formula; space group; case; theory; remark; result; experimental value
half-Heusler TiPtGe; F-43m; Te substituting for Ge, 12.5% Te; PBEsol; doubtful: the moment doesn't fit the electron count, so bands are partly filled on this k-mesh; "theoretical widest band gap in the vicinity of the Fermi level 0.763 eV; theoretical energy gap between occupied and unoccupied states 0.000 eV"; -
Ca4N2BrI; R-3m; -; HSE06; -; "theoretical widest band gap in the vicinity of the Fermi level 3.423 eV; theoretical energy gap between occupied and unoccupied states 3.423 eV"; -
Fr4 P2 Zn1; R-3m; -; optB86b-vdW; -; "theoretical widest band gap in the vicinity of the Fermi level 0.236 eV; theoretical energy gap between occupied and unoccupied states 0.236 eV"; -
zinc silicate; R-3; magnesium atom occupying a zinc lattice site (site 1 of 2), 1 in 12; r2SCAN+D3(BJ); -; "theoretical widest band gap in the vicinity of the Fermi level 3.625 eV; theoretical energy gap between occupied and unoccupied states 3.625 eV"; undoped Zn2SiO4 (willemite, R-3): band gap 5.4 eV
kesterite CZTSe; -; palladium atom occupying a tin lattice site, 1 in 4; HSE06; -; "theoretical widest band gap in the vicinity of the Fermi level 0.254 eV; theoretical energy gap between occupied and unoccupied states 0.000 eV"; undoped Cu2ZnSnSe4 (I-4): band gap 1.0 eV (direct)
Al4 As3 In2 Sb3; P3m1; germanium atom occupying an arsenic lattice site (site 1 of 3), 1 in 9; r2SCAN; -; "theoretical widest band gap in the vicinity of the Fermi level 0.713 eV; theoretical energy gap between occupied and unoccupied states 0.000 eV"; -
LiNbO3-type magnesium titanate; -; iridium atom occupying a titanium lattice site, 25% Ir; r2SCAN; doubtful; theoretical widest band gap in the vicinity of the Fermi level 1.323 eV; undoped MgTiO3 (geikielite, R-3): band gap 3.7 eV
Ca1 O8 Zn7; P3m1; mercury atom occupying a zinc lattice site (site 3 of 3), 14.3% Hg; LDA; -; "theoretical widest band gap in the vicinity of the Fermi level 0.442 eV; theoretical energy gap between occupied and unoccupied states 0.442 eV"; -
chalcopyrite AgInSe2; I-42d; Co substituting for In, 1 in 8; HSE06; -; "theoretical widest band gap in the vicinity of the Fermi level 0.964 eV; theoretical energy gap between occupied and unoccupied states 0.000 eV; total magnetic moment per cell 2.001 μ_B; largest local spin magnetic moment μ_spin 2.440 μ_B"; undoped AgInSe2 (chalcopyrite, I-42d): band gap 1.2 eV (direct)
Al2 Ga1 In1 P4; Pmm2; ruthenium atom occupying a gallium lattice site, 1 in 4; GAM; -; "theoretical widest band gap in the vicinity of the Fermi level 0.617 eV; theoretical energy gap between occupied and unoccupied states 0.039 eV"; -
Y4OsBr4; C2/c; -; HSE06; -; "theoretical widest band gap in the vicinity of the Fermi level 1.367 eV; theoretical energy gap between occupied and unoccupied states 1.367 eV"; -
CaAl2O4; P21/m; -; DD-RSH-CAM; -; "theoretical widest band gap in the vicinity of the Fermi level 8.729 eV; theoretical energy gap between occupied and unoccupied states 8.729 eV"; -
Al4 Ga1 In3 P8; Pm; neutral missing phosphorus atom (site 2 of 8), 32-atom cell; r2SCAN; doubtful; theoretical widest band gap in the vicinity of the Fermi level 0.367 eV; -
Mo3 O8 Zn2; P63mc; -; HSE06; doubtful: this method may have relaxed the cell to another structure than the given one; "theoretical widest band gap in the vicinity of the Fermi level 1.725 eV; theoretical energy gap between occupied and unoccupied states 1.725 eV"; band gap 1.75 eV (polar hexagonal A2Mo3O8 (kamiokite type), single crystal, optical transmittance)
βII-lithium manganese silicate; -; neutral missing oxygen atom (site 3 of 3), 32-atom cell; HSE06; -; "theoretical widest band gap in the vicinity of the Fermi level 3.933 eV; theoretical energy gap between occupied and unoccupied states 3.933 eV; total magnetic moment per cell 20 μ_B; largest local spin magnetic moment μ_spin 4.310 μ_B"; -
P1 Rb1 S3; Immm; antimony atom occupying a phosphorus lattice site, 1 in 8; PBEsol; -; "theoretical widest band gap in the vicinity of the Fermi level 1.423 eV; theoretical energy gap between occupied and unoccupied states 1.423 eV"; -